At the rev-vdW-DF2 level, rhombohedral Sr4As2HBr in R-3m shows a computed smallest direct gap of 1.451 eV. At the HSE06 level, orthorhombic AlGa3P3Sb in Amm2 shows a computed smallest direct gap of 0.859 eV. According to Hartree-Fock, hexagonal SrCa2I6 in P-62m (remark: doubtful: it relaxed to a cell whose proportions differ from the given one's by over 8%) has a computed smallest direct gap of 9.439 eV. Experiment gives unstrained CdGeP2 (chalcopyrite, I-42d) a band gap of 1.72 eV. At the r2SCAN+SOC level, CdGeP2 in I-42d (on the lattice of CdGeAs2) shows a computed smallest direct gap of 0.495 eV. According to GW (G₀W₀@r2SCAN), monoclinic calcium peroxide in C2/c (-4.5% (001) biaxial strain, out-of-plane dimension fixed) has a computed smallest direct gap of 6.334 eV. According to rev-vdW-DF2, trigonal WSTe in P-3m1 (+2.4% (0001) biaxial strain, out-of-plane dimension fixed) has a computed smallest direct gap of 1.241 eV. Measurements on SrZnO2 (Pnma) find a band gap of 3.95 eV (nanostructure, optical absorption edge). According to r2SCAN, rhombohedral strontium zinc oxide in R-3m (+2% (10-10) biaxial strain) has a computed smallest direct gap of 3.319 eV. In the lab, Al0.5In0.5N (alloy, wurtzite, P63mc) shows an optical gap of 2.56 eV (film, sputtered on sapphire, degenerate n-type 10^20-10^21 cm-3, Burstein-Moss shifted). According to GW (G₀W₀@PBE), tetragonal AlInN2 in P-4m2 (external pressure of 3 GPa) has a computed smallest direct gap of 2.204 eV. In experiments on unstrained Ag3PS4 (Pmn21), the band gap is 2.43 eV (powder, diffuse reflectance). At the HSE06 level, cubic silver tetrathiophosphate in P-43m (+1.5% (111) biaxial strain, out-of-plane dimension fixed) shows a computed smallest direct gap of 1.995 eV, an energy relative to the unstrained cell of 3.336 meV/atom and a mean in-plane stress, positive in tension of 1.540 GPa. According to HSE06, cubic Be4SeO7 in F-43m has a computed smallest direct gap of 1.992 eV. According to M06-2X, tetragonal InScY2N4 in P4/mmm (remark: doubtful) has a computed smallest direct gap of 4.162 eV. Experimentally, TaYN2O (alloy, Pnma) has a band gap of 2.1 eV (diffuse reflectance). According to MN12-SX, orthorhombic TaYN2O in Pmc2_1 has a computed smallest direct gap of 3.127 eV. Experimentally, unstrained MgGeO3 (Pbca) has an optical gap of 5.68 eV (polycrystal, 295 K, diffuse reflectance). At the mBJ level, ilmenite-type magnesium metagermanate in R-3 (+0.5% [0001] uniaxial strain) shows a computed smallest direct gap of 6.149 eV. According to TASK, SiGe in Imm2 (-1.6% biaxial strain in the (001) plane) has a computed smallest direct gap of 1.047 eV. According to r2SCAN0, monoclinic K2FrI2Br in Cm (at the lattice parameters of FrRb2I2Br) has a computed smallest direct gap of 5.454 eV. According to HSE06, AgPS in Pnma has a computed smallest direct gap of 1.115 eV.